Calculated properties

At the PBEsol+SOC level, monoclinic Lu₃S₄ (space group C2/m) shows a computed band gap of 0.00 eV.

According to r2SCAN meta-GGA, cubic NaAg₂AlF₆ (space group Fm3̄m) (at 3 GPa) has a computed band gap of 2.73 eV.

According to TM, ψ-Au₃In₂ has a computed band gap of 0.00 eV.

According to HSE06+D3(BJ), 1T-platinum diselenide (+1.12% shear strain between [1-100] and [11-20]) has a computed band gap of 0.00 eV. In experiments on PtSe2 (1T, P-3m1), the band gap is 0.62 eV (film, bilayer, scanning tunneling spectroscopy).

At the HSE06 hybrid DFT level, orthorhombic Al₄N₂AsSb (space group Pmm2) (+2% biaxial strain in the (100) plane, other dimensions held) shows a computed band gap of 0.00 eV.

At the HSE06+D3(BJ) level, 1T-molybdenum disulfide (space group P3̄m1) shows a computed band gap of 0.00 eV.

According to r²SCAN+D3(BJ), orthorhombic VS₃ (space group Cmcm) (at 1 GPa) has a computed band gap of 0.00 eV.

According to GGA-PBEsol, rhombohedral GdCuO₂ (space group R3̄m) has a computed band gap of 2.13 eV.

According to HSE12s, monoclinic Sr₃Ca₃Pb₁₀ (space group C2) (on the lattice of Sr3Ca3Sn10) has a computed band gap of 0.00 eV.

At the HISS level, monoclinic Ru₆Cu₂IrCo₆ (space group Cm) (+0.8% uniaxial strain along [001]) (remark: not the ground state) shows a computed band gap of 0.00 eV.

According to mBEEF, rhombohedral CrCo (space group R3̄m) has a computed band gap of 0.00 eV.

At the r2SCAN meta-GGA level, monoclinic W₂Mo₂P₅As₃ (space group Cm) (at 6 GPa) shows a computed band gap of 0.00 eV.

At the GW (G₀W₀@HSE06) level, trigonal InBAl₂N₄ (space group P3m1) shows a computed band gap of 2.64 eV.

At the revTPSS level, MgZn6S6Se (space group R3m) shows a computed band gap of 1.80 eV.

According to HSE06@PBE, HgCdS2 (space group R3m) (on the lattice of HgZnS2) has a computed band gap of 1.31 eV.

At the B3PW91 level, Pb5HgSe6 (space group C2/m) (+1.5% biaxial strain in the (001) plane) shows a computed band gap of 1.03 eV.

According to PBEsol+SOC, trigonal NbHf₂Se₂Te₄ (space group P3m1) has a computed band gap of 0.00 eV.

At the HSE06 hybrid DFT level, triclinic Ag₂InAlS₂TeSe (space group P1) shows a computed band gap of 1.74 eV.

According to r²SCAN+rVV10+SOC, C2Cl3N (space group P21/c) (at 1.5 GPa) has a computed band gap of 4.50 eV.

According to HSE06 hybrid DFT, Li2HgGeS3Se (space group P1) (P1 order with 50% unlike pairs) has a computed band gap of 2.37 eV.

According to r²SCAN+rVV10, AgCu5 (space group R32) (on the lattice of RhCu5) has a computed band gap of 0.00 eV.

According to WC, tetragonal SrAl₂S₄ (strontium thioaluminate) (space group I422) (on the lattice of BaAl2S4) has a computed band gap of 3.46 eV.

According to HSE06 hybrid DFT, monoclinic ScMnH₅ (space group C2/c) (remark: doubtful: the run may have ended in a false, metastable or unconverged electronic or spin state) has a computed band gap of 0.00 eV.

According to evGW0@r²SCAN, Cs2NaLi2Br5 (space group P1) (+3% uniaxial strain along [100]) has a computed band gap of 7.09 eV.

According to SCAN, α-Ta2C (space group P-3m1) (-1.5% biaxial strain in the (10-10) plane) has a computed band gap of 0.00 eV. Experimentally, unstrained Ta2C (P-3m1) has a band gap of 0 eV (a metal, no gap).

At the HSE06 hybrid DFT level, tetragonal Sn₂Si₅C (space group I4̄) (+2.4% biaxial strain in the (001) plane) shows a computed band gap of 0.51 eV.

According to rev-vdW-DF2, monoclinic H₂CdF₄ (space group C2/m) (on the lattice of H2HgF4) has a computed band gap of 3.98 eV.

According to HSE06 hybrid DFT, tetragonal TiCu₂Zn (space group P4/mmm) (on the lattice of MnCu2Zn) has a computed band gap of 0.00 eV.

At the HSE06 hybrid DFT level, trigonal RuCu₂ (space group P3̄m1) (on the lattice of NiCu2) shows a computed band gap of 0.00 eV.

According to HSE06 hybrid DFT, orthorhombic Cu₂CoGaSe₄ (space group Fmm2) (spins up-up-down) has a computed band gap of 0.00 eV.

According to evGW0@r²SCAN, ZnIn2GeO6 (space group R3) (-0.8% uniaxial strain along [0001]) has a computed band gap of 3.52 eV.

According to MS1, orthorhombic nickel monosilicide (space group Pnma) has a computed band gap of 0.00 eV. As measured, it has a band gap of 0 eV (a metal, no gap).